Simulation summary

formula	space group	case	functional	remark	ω_max(Γ) [cm⁻¹]	measured
LaLi2InO4	P-3m1	-	DFT-r2SCAN	without LO-TO splitting	885	-
2H-WSe2	P63/mmc	+4.5% shear strain between [1-100] and [11-20]	HSE06+D3	without LO-TO splitting	323	unstrained WSe2 (P63/mmc): highest zone-centre phonon 310 cm⁻¹ (resonant Raman scattering)
Ac2SeSBr2	P-4m2	+1.5% biaxial strain in the (001) plane	r2SCAN+D3(BJ)	without LO-TO splitting	214	-
AgC2N3	Cmcm	-	r2SCAN+D3(BJ)	without LO-TO splitting	2435	-
Ti₃Cu	P4/mmm, no. 123	-	MACE-MPA-0 (machine-learned potential)	without LO-TO splitting	230	-
Cr₇Ge	Pm3̄, no. 200	-	DFT-r2SCAN	without LO-TO splitting	327	-
Sr₂N₂Cl	C2/c, no. 15	lattice parameters set to Ba₂N₂Cl values	DFT-r2SCAN	without LO-TO splitting	1210	-
Rh₅Cd	P4/mmm, no. 123	uniaxially strained by +2.4% along [110]	DFT-r2SCAN	without LO-TO splitting	228	-
Sc₃ZrAs₂	P4̄m2, no. 115	-	PET-MAD-S 1.6 (machine-learned potential)	without LO-TO splitting	305	-
HgGaCl4	P-1	-	HSE06+D3(BJ)	without LO-TO splitting	400	-
ordered Ba₂CdSb₁.₅P₀.₅	Cm, no. 8	lattice parameters set to Ba₄Zn₂Sb₃P values	PET-MAD-S 1.6 (machine-learned potential)	without LO-TO splitting	247	-
ordered Hf₀.₂Zr₀.₈	Immm, no. 71	-	DFT-r2SCAN	without LO-TO splitting	167	-
AgCuSn₄	P4/mmm, no. 123	-	DFT-PBEsol	without LO-TO splitting	149	-
HfIr	P4/mmm, no. 123	-	HSEsol	without LO-TO splitting	141	-
SrAuCuGe2	I-4m2	-	HSE12	without LO-TO splitting	225	-
Pt3Pb	Pm-3m	on the lattice of Pt3Al	DFT-r2SCAN	without LO-TO splitting	224	-
dicobalt carbide	Pnnm, no. 58	-	MACE-MPA-0 (machine-learned potential)	without LO-TO splitting	501	-
anticotunnite lithium sulphide	-	biaxially strained by -1.5% in the (100) plane	DFT-PBEsol	without LO-TO splitting	491	unstrained Li2S (Fm-3m): highest zone-centre phonon 373 cm⁻¹ (powder, Raman spectroscopy)
Ru₅Ge	P2/m, no. 10	under uniaxial strain of +2% in the [010] direction, other dimensions fixed	DFT-r2SCAN	without LO-TO splitting	240	-
LaNiBi	F4̄3m, no. 216	-	DFT-r2SCAN	without LO-TO splitting	139	-
Ir₂PdGa₃	P4/mmm, no. 123	-	PET-OMat-S (machine-learned potential)	without LO-TO splitting	239	-
sulphur	Cmcm, no. 63	-	vdW-DF3-opt1	without LO-TO splitting	707	S (orthorhombic (rhombic), Fddd): highest zone-centre phonon 477 cm⁻¹ (100 K, Raman-active Ag internal mode, Raman scattering)
Mg₃Hf₂TiIr₃Al₃	Imm2, no. 44	-	DFT-PBEsol	without LO-TO splitting	385	-
L12 Cu₃Al	-	-	DFT-PBEsol	without LO-TO splitting	306	-